Simulation summary

Sr3Fe2O5I2 (space group I4/mmm) (transition: Néel) was studied in r2SCAN linear response, mean field, where its mean-field Néel temperature by linear response equals 1143 K.
Li2FeO3 (space group C2/c) was studied in r2SCAN+U, where its volume equals 8 Å³ per atom.
Within r²SCAN, Zr₂CoS₄ (space group Cm, No. 8) is found to have a largest atomic moment of 1.55 μB and a magnetisation of 0.09 T.
Within GGA-PBEsol, LaVO2N (space group P212121) (remark: the magnetic order is undecided) is found to have a largest atomic moment of 0.29 μB, a magnetisation of 0.00 T, a size of the spin polarisation at Fermi level of 0.0 % and a lead of parallel spins over the best other order of -2 meV per magnetic atom.
Within r2SCAN+rVV10, TaC (space group P63/mmc) is found to have a volume of 12 Å³ per atom. In experiments on TaC (Fm-3m), the volume is 11.04 Å³/atom (diffraction).
β-BiAsO₄ was studied in r²SCAN, where its density equals 7.61 g/cm³, its energy above competing phases equals -136 meV/atom and its cohesive energy equals 4.18 eV/atom. Experiment gives BiAsO4 (I41/a) a density of 7.64 g/cm³ (tetrarooseveltite, scheelite type, from X-ray cell).
MoTaC (space group P2₁2₁2, No. 18) (no spin) was studied in r²SCAN, where its energy of formation equals -0.4 eV per atom.
Within r²SCAN, Ti₃Bi₂La₂O₁₂ (space group Imm2, No. 44) is found to have a calculated least direct gap of 2.72 eV.
Mn5Co3As4 (space group Pm) was studied in r²SCAN, where its density equals 7.44 g/cm³, its cohesive energy equals 3.79 eV/atom and its states at Fermi level equals 0.24 per eV per atom.
WB₄ (space group P6₃/mmc, No. 194) (no spin) was studied in r²SCAN, where its volume equals 8 Å³ per atom.
Ta3MnNi2Si3 (space group Amm2) was studied in r²SCAN (remark: the magnetic order is undecided), where its net moment equals 0.2 μB per atom.
TiPbSiO₅ (space group Fmmm, No. 69) was studied in r²SCAN, where its volume equals 14 Å³ per atom.
Within r²SCAN, Sn₁₀Ni₃As₁₀ (space group P3m1, No. 156) is found to have an energy of formation of 0.0 eV per atom.
Within GGA-PBE, CdGd₂S₄ (space group Fd-3m, No. 227) is found to have a largest atomic moment of 6.89 μB, a magnetisation of 0.00 T and a lead of parallel spins over the best other order of -5 meV per magnetic atom.
wurtzite MnO was studied in r2SCAN+U, where its energy of formation equals -2.0 eV per atom. Experimentally, MnO (cubic, Fm-3m) has a formation enthalpy of -385 kJ/mol (298 K).
Within r²SCAN, AgBiTe2 (space group R-3m) is found to have a volume of 30 Å³ per atom. In experiments on AgBiTe2 (P-3m1), the volume is 29.89 Å³/atom (diffraction).